{"compound": "hcp magnesium", "space_group": "P6_3/mmc, no. 194", "method": "HSE06+D3", "remark": "without LO-TO splitting", "highest zone-center phonon [cm-1]": 292, "lab value": "highest zone-centre phonon 7.23 THz (hcp, 290 K, Γ3+ mode, from force-constant fit to measured phonon data)"}
{"compound": "monoclinic gallium telluride", "space_group": "C2/m, no. 12", "method": "LAK", "lattice constant a [Å]": 18.285, "lattice constant b [Å]": 4.183, "lattice constant c [Å]": 10.956, "cell angle β [degrees]": 106.08, "lab value": "a = 17.404, b = 4.077, c = 10.456 Å (on the paper's own axes)"}
{"compound": "mercuric sulfate", "space_group": "Pmn2_1, no. 31", "method": "r2SCAN0", "computed least direct gap [eV]": 4.99}
{"compound": "europium diselenide", "space_group": "I4/mcm, no. 140", "method": "revPBE+D3", "lattice constant a [Å]": 6.278, "lattice constant c [Å]": 7.463, "lab value": "a = 6.396, c = 7.859 Å (tetragonal, single crystal, 273 K, single-crystal X-ray diffraction)"}
{"compound": "distorted inverse spinel lithium copper vanadate", "method": "r2SCAN+D3", "formation energy [eV/atom]": -2.04}
{"compound": "thallium chloride", "space_group": "Pm-3m, no. 221", "method": "BLYP", "remark": "of the electrons alone, at long wavelengths", "refractive index": 2.13, "birefringence": 0.000, "lab value": "refractive index 2.247 (at 589 nm)"}
{"compound": "c-zirconium(IV) nitride", "method": "RPBE", "volume [Å³/atom]": 11.4, "lab value": "volume 10.94 Å³/atom (diffraction)"}
{"compound": "half-Heusler CoSbZr", "method": "rev-vdW-DF2", "longitudinal speed of sound [km/s]": 5.52, "transverse speed of sound [km/s]": 3.14, "Debye temperature [K]": 390, "lab value": "longitudinal speed of sound 5.488 km/s (half-Heusler, ceramic), transverse speed of sound 3.192 km/s, Debye temperature 399 K (from elastic constants, from measured speeds of sound)"}
{"compound": "cerium ruthenium phosphide CeRu4P12", "space_group": "Im-3, no. 204", "method": "PBE0", "computed least direct gap [eV]": 0.89, "lab value": "band gap 0.08 eV (filled skutterudite, NMR)"}
{"compound": "barium europium zinc oxide BaEu2ZnO5", "space_group": "Pnma, no. 62", "method": "PBE0", "remark": "of the electrons alone, at long wavelengths", "refractive index": 2.04, "birefringence": 0.0269}
{"compound": "Co2VGa", "space_group": "Fm-3m", "method": "optB86b-vdW", "formation energy [eV/atom]": -0.31, "lab value": "formation enthalpy -113.6 kJ/mol (powder, 298 K, high-temperature direct synthesis calorimetry)"}
{"compound": "tetragonal barium carbide", "space_group": "I4/mmm, no. 139", "method": "r2SCANh", "computed least direct gap [eV]": 3.38}